Compound & Symmetry & Case & observed & Functional & Remark & Result \\
\hline
Hf5Al4 & P63/mcm, No. 193 & - & - & r2SCAN & - & unit-cell parameter a 8.300 Å; lattice parameter c 5.763 Å; density 9.661 g cm⁻³; mean nearest-neighbour distance 2.819 Å \\
Mg2CoCuO6 & R3, No. 146 & lattice fixed to that of Mg2IrCuO6 & - & optPBE-vdW & - & calculated VBM–CBM gap 0.00 eV \\
BaSnScNbO6 & R3m, No. 160 & - & - & r2SCAN & - & V/N 14.0 A^3/atom \\
C2H6Zn & P21/c, No. 14 & at p = 4 GPa & - & mTASK & doubtful & hole conductivity effective mass (directional harmonic mean) 1.764 m_0 \\
Co6Ga5Al & Cmmm, No. 65 & - & - & r²SCAN+rVV10 & doubtful: it includes the strain energy of another functional's geometry & enthalpy of formation -0.26 eV/atom \\
BeHg3SeTe3 & Amm2, No. 38 & - & - & MACE-MPA-0+D3(BJ) (machine-learned potential) & without LO-TO splitting & highest phonon wavenumber at q = 0 (without LO–TO splitting) 452 cm^-1 \\
Mg6MnO8 & Fm-3m & +0.5% uniaxial strain along [001] & - & BEEF-vdW & - & maximum site-projected spin moment 2.817 Bohr magnetons; strain energy per atom 0.126 meV atom⁻¹; uniaxial stress (+ tensile, − compressive) 1.016 GPa \\
SnSi5CGe5 & P3m1, No. 156 & - & - & PBEsol & - & density of states N(E) averaged over approximately EF ± 0.4 eV 0.125 states/eV per atom \\
Co2Pd3Ni3 & Pmmm, No. 47 & - & - & SevenNet-l3i5 (machine-learned potential) & - & polycrystalline shear modulus in the Voigt-Reuss-Hill approximation 71.49 GPa; aggregate Young's modulus Y (VRH) 190.1 GPa; Poisson's ratio (Voigt–Reuss–Hill average) 0.330; polycrystalline longitudinal sound velocity 5.323 km s⁻¹; vt (polycrystal) 2.682 km s⁻¹; θD from the mean sound velocity 382.7 K \\
Cs2IrCl4IBr & I4mm, No. 107 & - & - & vdW-DF-C09 & - & net spin moment 0.10 μB per atom \\
NaScO2 & R-3m, No. 166 & - & - & HSE06 & doubtful: the cell is unstable against strain in DFT & C11 210.4 GPa; C12 57.52 GPa; C13 30.75 GPa; C33 303.9 GPa; C44 -29.41 GPa \\
D019 Ni3In & - & - & Debye temperature = 297 K (single crystal, calorimetric, low-temperature specific heat) & r2SCAN & - & vt (polycrystal) 2.579 km s⁻¹; θD from the mean sound velocity 369.4 K \\